DFT results

| crystal | symmetry | system | method | result | experiment |
|---|---|---|---|---|---|
| LaBi2O4I | P4/mmm | - | DFT (r2SCAN) | cell length a 4.011 Å; c lattice constant 9.775 Å; crystal density 7.895 g/cm3; avg. NN distance rNN 2.471 Å | a = 4.001, c = 9.656 Å (diffraction) |
| tetragonal MoNb3W4 | #123 | uniaxial strain ε = -1% along [110] | DFT (r2SCAN) | cell length a 3.202 Å; c lattice constant 12.91 Å; crystal density 13.93 g/cm3; avg. NN distance rNN 2.756 Å; d_min(Mo–first shell) 2.734 Å; longest Mo–X distance (X = first-shell neighbor) 2.762 Å | - |